Computed values

PET-OMAD-S (machine-learned potential) predicts that luzonite (Cu3AsS4) has a cell volume per atom of 17.8 A^3/atom. Measurements on Cu3AsS4 (Pmn21) find a volume of 18.27 Å³/atom (diffraction).